Comparing methods with experiment: C33

2H-MoSe2 (P63/mmc)
- experiment: 54.9 GPa (femtosecond pump-probe)
- calculated, DFT (r2SCAN): 20.5 GPa
- calculated, DFT (PBEsol): 28.4 GPa
- calculated, DFT-LDA: 52.4 GPa

rutile GeO2 (P42/mnm)
- experiment: 599.4 GPa (rutile structure, 298 K)
- calculated, DFT (r2SCAN): 580.2 GPa
- calculated, PBE0: 604 GPa
- calculated, revPBE: 487 GPa

tetragonal rutile SnO2
- experiment: 449.6 GPa (single crystal)
- calculated, DFT (PBE): 374.7 GPa
- calculated, DFT-LDA: 428.5 GPa
- calculated, PBE0: 456 GPa

graphite (C) (P63/mmc)
- experiment: 36.5 GPa
- calculated, DFT-LDA: 30.21 GPa
- calculated, rev-vdW-DF2: 42.92 GPa
- calculated, optB88-vdW: 68.57 GPa

hexagonal perovskite RbNiCl3
- experiment: 54.2 GPa (at room temperature, by Brillouin scattering)
- calculated, DFT (PBE): 49.76 GPa
- calculated, PET-OMat-S (machine-learned potential): 48.5 GPa
- calculated, r2SCAN+U: 60.9 GPa

4H-SiC
- experiment: 553 GPa (4H, 300 K)
- experiment: 547 GPa (4H, 298 K, Brillouin scattering)
- calculated, DFT-LDA: 564.7 GPa
- calculated, DFT (PBEsol): 545.8 GPa
- calculated, PET-OMAD-S (machine-learned potential): 530.9 GPa

hcp Ho
- experiment: 81.1 GPa (hcp, 300 K)
- experiment: 77.6 GPa (hcp, single crystal, 300 K)
- calculated, DFT (PBEsol): 91.3 GPa
- calculated, DFT-LDA: 97.9 GPa
- calculated, DFT (r2SCAN): 87.7 GPa

hcp Y (P63/mmc)
- experiment: 76.9 GPa (295 K, measured values compiled by Hearmon)
- experiment: 77 GPa
- calculated, hybrid DFT (HSE06): 91 GPa
- calculated, revPBE: 77.7 GPa
- calculated, DFT (r2SCAN): 75.78 GPa

tetragonal perovskite BaTiO3
- experiment: 165 GPa (tetragonal, single crystal, 298 K, constant electric field)
- experiment: 164.86 GPa (tetragonal, single crystal, 298 K)
- experiment: 160 GPa (tetragonal, single crystal, 298 K, constant electric field)
- experiment: 162 GPa (single crystal, constant field)
- calculated, HSE06+D3: 160 GPa

AlB2-type CrB2 (P6/mmm)
- experiment: 343.3 GPa (single crystal, 300 K, rectangular parallelepiped resonance)
- calculated, DFT-LDA: 400 GPa
- calculated, DFT (r2SCAN): 397.3 GPa
- calculated, revPBE+D3: 474 GPa

calcite CaCO3
- experiment: 84 GPa (calcite)
- experiment: 85.57 GPa (calcite, single crystal, 300 K)
- experiment: 83.1 GPa (calcite, single crystal, 298 K)
- calculated, hybrid DFT (HSE06): 87.9 GPa
- calculated, DFT (r2SCAN): 89.5 GPa
- calculated, DFT-LDA: 94.1 GPa

C14 CaMg2
- experiment: 65.5 GPa (single crystal, single-crystal measurement)
- experiment: 61.63 GPa (hexagonal, single crystal, 298 K, adiabatic)
- calculated, DFT (r2SCAN): 70 GPa
- calculated, PET-OMat-S (machine-learned potential): 49.91 GPa

C40 NbSi2 (P6422)
- experiment: 468 GPa (single crystal, resonant ultrasound spectroscopy)
- calculated, DFT (PBEsol): 468.5 GPa
- calculated, DFT (r2SCAN): 468 GPa
- calculated, DFT (PBE): 441.1 GPa

rutile MgF2 (P42/mnm)
- experiment: 201 GPa (single crystal)
- experiment: 205.3 GPa (298 K, ultrasonic pulse superposition)
- experiment: 204.7 GPa (sellaite, single crystal)
- calculated, hybrid DFT (HSE06): 204.8 GPa
- calculated, PBE0: 204 GPa
- calculated, DFT (PBEsol): 201 GPa

Te (P3121)
- experiment: 70.8 GPa (trigonal, single crystal, 298 K)
- experiment: 71.7 GPa (single crystal)
- experiment: 70 GPa (trigonal, single crystal)
- experiment: 72.2 GPa (trigonal, adiabatic)
- calculated, DFT-LDA: 89.36 GPa
- calculated, DFT (PBEsol): 87.9 GPa
- calculated, DFT (PBE): 94.64 GPa

layered perovskite Sr2RuO4 (I4/mmm)
- experiment: 257.2 GPa (tetragonal layered perovskite, single crystal, 4 K, resonant ultrasound spectroscopy)
- calculated, PBE0: 259 GPa
- calculated, DFT (PBE): 224 GPa
- calculated, DFT-LDA: 288 GPa